Be4IBr6Cl (No. 6), 1/1 SL; PET-OMat-S+D3(BJ) (machine-learned potential); mean atomic volume: 27 Å³/atom
InSc2AlO6 (R3); LDA; crystal density: 5.047 g/cm3; average nearest-neighbor distance ⟨d_NN⟩: 1.963 Å; cell length a: 5.193 Å; lattice parameter c: 13.85 Å; average distance d_avg from Sc to the 6 nearest atoms: 2.104 Å
Sb2SeTe2, nanosheet, 2L, twist angle 0°, Se aligned over a subsurface Te atom; HSE06; calculated E_gap: 0.6 eV
zinc-blende AlAs (F-43m); PBEsol; empirically estimated Vickers hardness: 5.947 GPa; longitudinal sound velocity v_l (polycrystalline): 5.815 km/s; shear sound speed (polycrystalline): 3.266 km/s; θ_D^el: 380.9 K [measured: Knoop hardness = 5 GPa, longitudinal speed of sound = 5.7 km/s (approximate, derived from GaAs/AlAs superlattice line frequencies with elastic model, along growth axis, Raman folded acoustic phonons), Debye temperature = 417 K (cubic, 300 K)]
CdI2 (cadmium iodide), nanosheet, bilayer, 0° twist, I atop Cd; PBE+D3(BJ); electron affinity (EA): 4.0 eV
PdPt (P4/mmm), 3 + 3 superlattice; revPBE (remark: doubtful); density of states N(E) averaged over approximately E_F ± 0.4 eV: 1.635 states/eV per atom
HfZrCoP (P-1), 2 + 2 superlattice; PBE; ΔH_f: -0.9 eV atom⁻¹
tantalum niobium molybdenum sulfide (TaNbMo2S8) (No. 6), 1/1 SL; optB88-vdW (remark: doubtful: it includes the strain energy of another functional's geometry); ΔH_f: -1.1 eV atom⁻¹
TiAl (titanium aluminide) (No. 123), 3/3 SL; PBEsol; density of states N(E) averaged over approximately E_F ± 0.4 eV: 0.952 states/eV per atom; Drude ħω_p (rms average over x, y and z): 4.251 eV; basal-plane Drude plasma energy ħω_p: 4.463 eV; free-carrier plasma energy in the c direction: 3.791 eV; ρ × λ (directional average): 10.87 10⁻¹⁶ Ω m²; ρλ figure of merit for basal-plane transport: 9.541 10⁻¹⁶ Ω m²
Pt3Se4Te2, nanosheet, bilayer, 0° twist, Se atop Te; LDA (remark: doubtful); vacuum work function: 5.5 eV
ZrSSe, nanosheet, 2L, θ = 180°, S atop Zr; optB88-vdW; calculated E_gap: 0.4 eV
intermetallic FePdNiPt (No. 123), 1/1 SL; PBEsol; crystal density: 13.17 g/cm3; average nearest-neighbor distance ⟨d_NN⟩: 2.577 Å; cell length a: 3.779 Å; lattice parameter c: 7.345 Å; average distance d_avg from Ni to the 12 nearest atoms: 2.588 Å; average distance d_avg from Pt to the 12 nearest atoms: 2.709 Å
CdF2 (cadmium fluoride), nanosheet; PBE+D3(BJ); ionisation energy: 8.8 eV
hafnium zirconium nitride (HfZrN) (No. 65), 1/1 SL; LDA; density of states N(E) averaged over approximately E_F ± 0.4 eV: 0.474 states/eV per atom
ScGaAl2O6 (Cm), 1 + 1 superlattice; MACE-MPA-0 (machine-learned potential); mean atomic volume: 11 Å³/atom
2H-tungsten diselenide (No. 194); r2SCAN; reciprocal of the direction-averaged inverse hole effective mass: 0.776 mₑ [measured: WSe2 (1H monolayer, P63/mmc): hole mass = 0.42 m_e (monolayer, doped, scanning SET compressibility)]
HfZrTi2Si2Ge2 (No. 6), 1/1 SL; PBE; mean atomic volume: 17 Å³/atom
Al2SbAs (No. 29), 2/2 SL; HSE06; calculated E_gap: 1.9 eV
cesium cadmium lead bromide (Cs2CdPbBr6) (No. 123), 1/1 SL; r2SCAN; conduction-band effective mass: 0.32 mₑ
cubic aluminum phosphide; GW (G0W0 from PBE); calculated E_gap: 2.3 eV [measured: band gap = 2.45 eV (300 K)]
NaLiTa2O6 (R3); LDA; calculated E_gap: 3.4 eV
Mg4SSe2Te (No. 121); WC; calculated E_gap: 2.3 eV
Cd2AsBr, nanosheet, 2L, θ = 180°, Cd atop Br; PBE+D3(BJ) (remark: doubtful); vacuum work function: 4.5 eV
SiC (silicon carbide) (No. 187); GFN1-xTB (tight binding) (remark: doubtful); reciprocal of the direction-averaged inverse hole effective mass: 1.716 mₑ [measured: SiC (4H, P63mc): hole mass = 1 m_e (300 K)]
Sb2SSeTe, sheet, two layers, parallel, Te over Se; PBEsol+D3(BJ) (remark: doubtful); ionisation energy: 5.8 eV
tantalum niobium nitride (TaNb2N3) (No. 8); PBE; ΔH_f: -1.2 eV atom⁻¹
InTe, sheet, two layers, parallel, Te over a hollow; r2SCAN; ionisation energy: 5.3 eV
defect chalcopyrite cadmium thiogallate (No. 82); PBE; cell length a: 5.640 Å; lattice parameter c: 10.36 Å; crystal density: 3.831 g/cm3; average nearest-neighbor distance ⟨d_NN⟩: 2.346 Å; average distance d_avg from Ga to the 4 nearest atoms: 2.311 Å [measured: a = 5.577, c = 10.08 Å (thiogallate), density = 4.03 g/cm³ (defect chalcopyrite)]
silver yttrium fluoride (AgYF4) (No. 166); PBE (remark: doubtful: it includes the strain energy of another functional's geometry); ΔH_f: -3.1 eV atom⁻¹
intermetallic AgAu (No. 123), 3/3 SL; PBEsol; mean atomic volume: 17 Å³/atom
WMoSe2S2 (P-6m2), 2 + 2 superlattice; rev-vdW-DF2; conduction-band effective mass: 0.64 mₑ
titanium tantalum nitride (TiTaN2) (No. 187); PBE; ΔH_f: -1.4 eV atom⁻¹